Simulation summary

formula & symmetry & case & theory & volume [Å3/atom] & expt. \\
\hline
C54 TiSi2 & Fddd & -3% biaxial strain in the (010) plane & DFT (r2SCAN) & 13.2 & unstrained TiSi2 (Fddd): volume 14.14 Å³/atom (diffraction) \\